Computed values

According to DFT (PBE), SbIn2Bi3 (P-6m2) has a density ρ of 8.356 g cm⁻³, an avg. NN distance rNN of 3.177 Å, a unit-cell parameter a of 4.316 Å, a cell parameter along the c axis of 12.05 Å and a ⟨dNN⟩ (Bi site, 6-fold coordination) of 3.201 Å.

In experiments on Mn3Ga (I4/mmm), the ordered moment is 2 μB (powder, for Mn, neutron diffraction). According to revTPSS, D022 Mn3Ga (I4/mmm) has a density of states within about 0.2 eV of the Fermi energy of 0.745 states/eV per atom, an average Fermi velocity of 3.105 10⁵ m/s, a degree of spin polarisation around EF of -51.49 % and a maximum local spin moment of 2.796 μB.